{"formula": "Ag9Cu", "sg": "P4/mmm", "case": "(101) surface, 8.5 Å film", "xc": "DFT (r2SCAN)", "work function [eV]": 4.16}
{"formula": "Sr2MnNi3Ge4", "sg": "C222, No. 21", "case": "substitutional zinc impurity at the nickel site (Zn_Ni) (5-fold site), substituted fraction x = 1/9", "xc": "DFT (r2SCAN)", "near-Fermi-level density of states (DOS, window half-width ≈ 0.4 eV) [states/eV per atom]": 0.536, "spin polarization near E_F [%]": 2.96, "cell spin magnetic moment [μ_B]": 9.998, "largest atomic spin magnetic moment [μ_B]": 3.755}
{"formula": "WMo3Se7Te", "sg": "Pm, No. 6", "case": "neutral molybdenum monovacancy (V_Mo) (next to 4 Se and 2 Te), relative to the pure elements, supercell of 24 atoms", "xc": "DFT (r2SCAN)", "remark": "doubtful: it includes the strain energy of another functional's geometry", "energy of formation [eV]": 4.40}
{"formula": "Li3CuCl4", "sg": "R3m, No. 160", "case": "neutral chlorine monovacancy (V_Cl) (site 3 of 4), relative to the pure elements, supercell of 32 atoms", "xc": "DFT (PBEsol)", "energy of formation [eV]": 4.63}
{"formula": "PdAu5Cu4", "sg": "Cmmm, No. 65", "xc": "DFT (PBEsol)", "volume [Å^3/atom]": 14.5}
{"formula": "α-Co(0001) surface", "sg": "P6_3/mmc, No. 194", "case": "13.9 Å slab", "experiment": "work function 5.1 eV (hcp, (0001) face, 300 K, photoemission)", "xc": "hybrid DFT (HSE06)", "remark": "doubtful: the cells may be in different spin or electronic states, so their differences needn't come from the stated change", "work function [eV]": 4.70}
{"formula": "Hf2ZrSn2Se10", "sg": "P-1", "case": "neutral Se vacancy (next to 1 Sn and 2 Zr), 30-atom cell, from the pure elements", "xc": "r2SCAN+D3(BJ)", "remark": "doubtful: it includes the strain energy of another functional's geometry", "energy of formation [eV]": 1.68}
{"formula": "WSi4C5", "sg": "R3m, No. 160", "case": "substitutional gallium impurity at the silicon site (Ga_Si) (site 4 of 4), substituted fraction x = 1/16", "xc": "DFT (PBEsol)", "remark": "doubtful: the cells may differ in a second way, such as a distortion that only some of them made, so their differences needn't come from the stated change", "near-Fermi-level density of states (DOS, window half-width ≈ 0.4 eV) [states/eV per atom]": 0.224}
{"formula": "LaRh4Ge2(100) surface", "sg": "P4_2/mnm, No. 136", "case": "11.6 Å slab", "xc": "DFT (r2SCAN)", "near-Fermi-level density of states (DOS, window half-width ≈ 0.2 eV) [states/eV per atom]": 0.609}
{"formula": "HfZr3Sn2N2", "sg": "P3m1, No. 156", "case": "neutral nitrogen monovacancy (V_N) (next to 3 Hf and 3 Zr), calculated in a cell of 32 atoms", "xc": "hybrid DFT (HSE06)", "near-Fermi-level density of states (DOS, window half-width ≈ 0.4 eV) [states/eV per atom]": 0.397}
{"formula": "RbBrF2", "sg": "R-3m, No. 166", "xc": "DFT (r2SCAN)", "m_h* (harmonic average over directions) [m_e]": 2.880}
{"formula": "ordered Ge0.5Si0.5O2(001) surface", "sg": "P2_1/c, No. 14", "case": "9.4 Å slab", "xc": "DFT (r2SCAN)", "computed smallest valence-to-conduction band gap at the same k-point [eV]": 3.342}
{"formula": "Ca4MgTe5", "sg": "R-3m, No. 166", "xc": "DFT (LDA)", "m_h* (harmonic average over directions) [m_e]": 0.340}
{"formula": "CaMgYZn(110) surface", "sg": "P4mm, No. 99", "case": "7.6 Å slab", "xc": "r2SCAN+SOC", "work function [eV]": 3.17}
{"formula": "Mg4RhCu3", "sg": "P4/mmm, No. 123", "case": "neutral magnesium antisite on the copper site (Mg_Cu) (site 1 of 3), relative to the pure elements, supercell of 32 atoms", "xc": "vdW-DF2", "remark": "doubtful: it includes the strain energy of another functional's geometry", "energy of formation [eV]": 0.83}
{"formula": "RhSn2", "case": "film, in (101) orientation,, thickness ~11 Å, Ge replacing the outermost Sn atoms", "xc": "DFT (PBEsol)", "average distance from each atom to its closest neighbor [angstrom]": 2.655, "thickness excluding van der Waals radii [angstrom]": 8.528, "distance from a substituted site to the nearest host atom in the film [angstrom]": 2.581}
{"formula": "Ti4CSb2P", "sg": "P-3m1, No. 164", "case": "neutral interstitial oxygen (O_i), calculated in a cell of 32 atoms", "xc": "DFT (r2SCAN)", "largest displacement of a host atom [angstrom]": 0.154}
{"formula": "V3W2Al", "sg": "P4/mmm", "xc": "PET-OMat-S (machine-learned potential)", "wavenumber of the lowest-lying optical phonon at the Brillouin zone centre (negative if imaginary) [cm⁻¹]": 97.59}
{"formula": "CoCu2Al8", "sg": "C2/m", "case": "(001) surface, 14.9 Å film", "xc": "SevenNet-l3i5 (machine-learned potential)", "surface energy [J m-2]": 1.02}
{"formula": "La2Rh(11-20) surface", "sg": "R-3m, No. 166", "case": "8.5 Å slab", "xc": "hybrid DFT (HSE06)", "near-Fermi-level density of states (DOS, window half-width ≈ 0.2 eV) [states/eV per atom]": 0.857}
{"formula": "TaW4S8Se2", "sg": "P1, No. 1", "xc": "rVV10", "remark": "doubtful: the average over energy may be far from the value at the Fermi level itself, and can even change the other way", "near-Fermi-level density of states (DOS, window half-width ≈ 0.4 eV) [states/eV per atom]": 0.263}
{"formula": "α-GeTe", "case": "substitutional cobalt impurity at the germanium site (Co_Ge), substituted fraction x = 1/16", "xc": "LDA+U", "remark": "doubtful: the moment doesn't fit the electron count, so bands are partly filled on this k-mesh", "cell spin magnetic moment [μ_B]": 1.764, "largest atomic spin magnetic moment [μ_B]": 1.826}
{"formula": "Hf3TiSe5Te3", "sg": "P3m1, No. 156", "xc": "r2SCAN+D3(BJ)", "lattice constant a [angstrom]": 3.771, "c-axis lattice parameter [angstrom]": 25.67}
{"formula": "Pt3ZrTeSe7", "sg": "P3m1, No. 156", "case": "substitutional phosphorus impurity at the selenium site (P_Se) (site 7 of 7), substituted fraction x = 1/21", "xc": "r2SCAN+D3(BJ)", "lattice constant a [angstrom]": 3.781, "c-axis lattice parameter [angstrom]": 21.62, "average nearest-neighbor distance at the 3-coordinate dopant site [angstrom]": 2.397, "lattice volume change on a per-atom basis [%]": -2.236}